DFT results

## 6H-cadmium(II) iodide (space group P-3m1), atomically thin sheet, 2 layers
r2SCAN+rVV10 results
E_vac − E_VBM: 6.59 eV

## thallium metavanadate(010) surface (space group Pbcm), 21.9 Å film
AM05 results
E_vac − E_VBM: 6.71 eV

## SrPbF4 (space group R-3m), (11-20) surface, 6.2 Å film
DFT-PBEsol results
E_vac − E_VBM: 5.80 eV

## ordered Hf₀.₅Ti₀.₅O₂(110) surface (space group Pmc2₁), 3.6 Å film
DFT-PBE results
E_vac − E_VBM: 7.32 eV

## rock-salt AgCl (space group Fm-3m), (001) surface, 16.3 Å film
DFT-PBEsol results
E_vac − E_VBM: 5.36 eV
measured: AgCl (Fm-3m): ionisation energy 6 eV (photoemission threshold)

## InSbSeSTe, sheet
DFT (r2SCAN) results
remark: doubtful
E_vac − E_VBM: 5.98 eV

## gallium(II) sulfide (space group R-3m), atomically thin sheet, 3 layers
HSE06@PBE results
E_vac − E_VBM: 6.22 eV
measured: GaS (P63/mmc): ionisation energy 6.5 eV

## AgCu₃O₂(0001) surface (space group R-3m), 12.3 Å film
PBEsol+U+D3 results
E_vac − E_VBM: 5.49 eV

## Al₂AsBi(11-20) surface (space group P3m1), 4.2 Å film
hybrid DFT (HSE06) results
E_vac − E_VBM: 5.55 eV

## AlAs, (110) film, about 12 Å thick, with N for the outermost As
DFT (r2SCAN) results
E_vac − E_VBM: 4.72 eV

## ordered Ga₀.₅Al₀.₅Te, atomically thin sheet, under -0.8% of biaxial strain in its plane
HSEsol results
remark: doubtful
E_vac − E_VBM: 5.89 eV

## S₂SnZn (space group R3m), atomically thin sheet, 1 layer
PBE0@PBE results
remark: doubtful
E_vac − E_VBM: 6.88 eV

## o-hafnium dioxide(100) surface (space group Pca2₁), 5.3 Å film
PW91 results
E_vac − E_VBM: 7.10 eV

## As₃GaIn₂(100) surface (space group Imm2), 8.4 Å film
DFT-PBEsol results
E_vac − E_VBM: 4.94 eV

## W3SeS5, sheet
DFT (r2SCAN) results
remark: doubtful
E_vac − E_VBM: 5.92 eV

## Bi₆SSe₂Te₆, atomically thin sheet
rSCAN results
E_vac − E_VBM: 5.75 eV

## indium(III) arsenide(110) surface, 13.1 Å film
DFT (LDA) results
E_vac − E_VBM: 4.95 eV
measured: ionisation energy 5.42 eV ((110) face)

## 2H-tin(IV) sulfide, atomically thin sheet, 1 layer
HSE06@PBE results
E_vac − E_VBM: 7.31 eV
measured: SnS2 (P-3m1): ionisation energy 6.44 eV (single crystal, 300 K, slight surface contamination, possible band bending, XPS)

## ordered AlP₀.₂As₀.₈(100) surface (space group I-4m2), 8.0 Å film
MS2 results
E_vac − E_VBM: 5.72 eV

## indium(III) nitride(10-10) surface, 12.3 Å film
DFT-PBEsol results
E_vac − E_VBM: 5.20 eV

## SnGeO4 (space group Cmmm), (100) surface, 6.5 Å film
WC results
E_vac − E_VBM: 8.03 eV

## Sb2SSeTe (space group R3m), sheet, 2 layers
PBE+D3(BJ) results
remark: doubtful
E_vac − E_VBM: 5.62 eV

## phosphorus, Sb(P) defect in a sheet, 5.56% Sb
revTPSS results
remark: doubtful
E_vac − E_VBM: 6.19 eV

## BeS₃Zn₂(11-20) surface (space group P3m1), 3.7 Å film
DFT (LDA) results
E_vac − E_VBM: 6.61 eV